[GGA-PBEsol] Hf5RhRu4 [P4/mmm]: atomic volume = 16.5 Å^3/atom
[Stillinger-Weber (force field)] Cd7STe6 [R3m], +1% biaxial strain parallel to (0001): atomic volume = 33.0 Å^3/atom
[rVV10] Cr3HfCN3 [P4/mmm]: atomic volume = 10.2 Å^3/atom
[SOGGA] PdAl6 [P4/mmm]: atomic volume = 16.6 Å^3/atom
[AM05] Hf2Co2Ag [P4/mbm]: atomic volume = 15.4 Å^3/atom
[MACE-MPA-0 (machine-learned potential)] Ca2AlBiO6 [Fm-3m]: atomic volume = 12.7 Å^3/atom
[MACE-MPA-0 (machine-learned potential)] Al3ScO6 [R-3]: atomic volume = 9.9 Å^3/atom
[PET-OMat-S (machine-learned potential)] In2AlN3 [P3m1]: atomic volume = 14.2 Å^3/atom
[MS1] Ba2CaTaO6 [C2/m], -0.5% biaxial strain in the (001) plane: atomic volume = 15.5 Å^3/atom
[r²SCAN] Na6CdSn2 [C2/m]: atomic volume = 28.9 Å^3/atom
[rVV10] C6H3I2NTe3 [P-1]: atomic volume = 19.6 Å^3/atom
[GGA-PBEsol] TaPd2Cu [I4/mmm]: atomic volume = 14.3 Å^3/atom
[PET-OMat-S (machine-learned potential)] Mo2WPt6Cu3 [Cmmm]: atomic volume = 14.6 Å^3/atom
[N12] CoCuSn [I4mm], at 8 GPa: atomic volume = 13.4 Å^3/atom
[MACE-MPA-0 (machine-learned potential)] Zr2CoPtCu2In2 [P-4m2]: atomic volume = 16.9 Å^3/atom
[HSE] Ti2S [P63/mmc]: atomic volume = 15.7 Å^3/atom [measured: Ti2S (Pnnm): volume 14.72 Å³/atom (diffraction)]